Calculated properties

Within r2SCAN, CsKSb in R-3m is found to have a net spin moment of 0.00 μB per atom.
cubic Pt$_{2}$Si(111) in Fm-3m, no. 225 was studied in r2SCAN, where its E$_{surf}$ equals 1.29 J m-2.
Within HSE06, trigonal Li$_{2}$Ti$_{4}$O$_{9}$ in P-3c1, no. 165 is found to have a V/N of 10.0 A^3/atom.
orthorhombic RaCu$_{2}$O$_{4}$ in Cmmm, no. 65 was studied in r2SCAN+U, where its V/N equals 16.6 A^3/atom.
tetragonal Na$_{4}$Pd$_{2}$O in P4/nmm, no. 129 was studied in r2SCAN, where its enthalpy of formation equals -0.57 eV/atom.
rhombohedral NaMgScTeSe$_{2}$ in R3m, no. 160 was studied in r2SCAN, where its V/N equals 26.0 A^3/atom.
K2I4O11 in C2/c was studied in HSE06, where its net spin moment equals 0.00 μB per atom.
Cs2HgZn2SiTe6 in C2/c was studied in r2SCAN+rVV10, where its V/N equals 36.2 A^3/atom.
monoclinic MnFeCoAl$_{2}$B$_{2}$ in P2/m, no. 10 was studied in r2SCAN, where its modulus of elasticity in shear equals 135 GPa and its Young modulus equals 322 GPa.
Within r2SCAN+U, orthorhombic Cs$_{2}$FeO$_{4}$ in Pnma, no. 62 is found to have a V/N of 21.0 A^3/atom.
Within r2SCAN, 3R-LiTiS$_{2}$(10-14) is found to have a work function of 4.13 eV.
Pb2ZrTiO6 in R3m was studied in HSE06, where its enthalpy of formation equals -2.44 eV/atom.
Within r2SCAN+rVV10, triclinic ordered GeSe$_{0.75}$S$_{0.25}$ in P-1, no. 2 is found to have a lattice thermal conductivity κ$_{a}$ at 300 K from r2SCAN BTE calculations of 4.95 W/mK, a κ$_{L}$ along b at 300 K (r2SCAN, phonon BTE) of 4.83 W/mK, a κ$_{L}$ along c at 300 K (r2SCAN-BTE) of 2.08 W/mK, a κ-weighted median phonon MFP (r2SCAN, BTE, 300 K) of 36.9 nm, an isotopically pure average lattice thermal conductivity at 300 K (r2SCAN, BTE) of 4.15 W/mK and a proportion of heat-carrying phonon scattering due to four-phonon interactions in an r2SCAN BTE calculation at 300 K of 9.0 %.
Within HSE06, tetragonal NbMoO$_{4}$ in P-42$_{1}$m, no. 113 is found to have a V/N of 11.7 A^3/atom.
Within r2SCAN, Lu7SbSe7 in F-43m is found to have a ratio of the second-largest to the largest principal plasma energy of 1, an α$_{sol}$ (flat surface) of 57 %, a T$_{vis}$ (daylight, 200 nm thick film) of 4 %, a plasmonic figure of merit −ε′/ε″ at 555 nm of 0.00, a reflectance at 555 nm of 13 % and a ΔR between polarizations at 555 nm of 0 points.
Within r2SCAN, with HSE06's ε∞, rhombohedral GdB$_{3}$O$_{6}$ in R-3c, no. 167 is found to have a maximum zone-center phonon frequency with LO-TO splitting of 1561 cm^-1.
L12 Cu3Al in Pm-3m was studied in r2SCAN, where its volume-normalized absorption cross-section of a small spherical particle in water, averaged over λ = 700–1350 nm equals 0.7 μm² per μm³ and its volume-normalized absorption cross-section of a small spherical particle in water, averaged over λ = 400–700 nm equals 24.5 μm² per μm³.
Within r2SCAN, triclinic Lu$_{4}$Zr$_{3}$O$_{12}$ in P-1, no. 2 is found to have a net spin moment of 0.00 μB per atom.
trigonal CaGa$_{2}$Al$_{2}$Ti$_{5}$N$_{10}$ in P3m1, no. 156 was studied in r2SCAN, where its enthalpy of formation equals -1.52 eV/atom.
Within r2SCAN, rhombohedral TbDyTe$_{2}$ in R-3m, no. 166 is found to have a bandwidth of hyperbolic dispersion of 0.00 eV, a chroma √(a*² + b*²) of 41, a CIE 1976 lightness (L*) of 62, a colour coordinate a* of 12, a CIELAB b* of 39 and a minimum ħω_p over polarizations of 5.88 eV.
orthorhombic NdMoN$_{3}$ in Pna2$_{1}$, no. 33 (temperature: 300) was studied in r2SCAN, where its κ$_{L}$ along c at 300 K (r2SCAN-BTE) equals 5.70 W/mK.
β-KSiH$_{3}$ was studied in r2SCAN, where its incompressibility equals 13 GPa.
Within r2SCAN, Be2SiO4 in Pnma is found to have a net spin moment of 0.00 μB per atom.
Within r2SCAN, cubic Fe$_{2}$MnSi(110) in Fm-3m, no. 225 is found to have an E$_{surf}$ of 2.29 J m-2.
Within r2SCAN, MgTi(PO4)2 in C2/m is found to have a modulus of elasticity in shear of 69 GPa and a Young modulus of 164 GPa.
Within r2SCAN, NaPd3B2 in P6/mmm is found to have a net spin moment of 0.00 μB per atom.
Within r2SCAN, triclinic Ga$_{4}$OSe$_{5}$ in P1, no. 1 is found to have a net spin moment of 0.00 μB per atom.
orthorhombic Li$_{2}$O$_{2}$ in Pbca, no. 61 was studied in r2SCAN, where its V/N equals 8.7 A^3/atom. As measured, Li2O2 (P63/mmc) has a volume of 8.37 Å³/atom (diffraction).
Within r2SCAN, the (310) surface of Ca3MgO in Pm-3m is found to have an E$_{surf}$ of 0.72 J m-2.
rhombohedral ordered SnTe$_{0.25}$Se$_{1.75}$ in R3m, no. 160 was studied in r2SCAN, where its incompressibility equals 36 GPa.
Within r2SCAN, orthorhombic CsFe$_{2}$Te$_{2}$(111) in Cmmm, no. 65 is found to have an E$_{surf}$ of 0.32 J m-2.
Within r2SCAN+rVV10, Pt2S3 in R-3m is found to have a bandwidth of hyperbolic dispersion of 0.13 eV, a chroma √(a*² + b*²) of 2, a CIE 1976 lightness (L*) of 76, a colour coordinate a* of -2, a CIELAB b* of 0.0 and a minimum ħω_p over polarizations of 0.64 eV.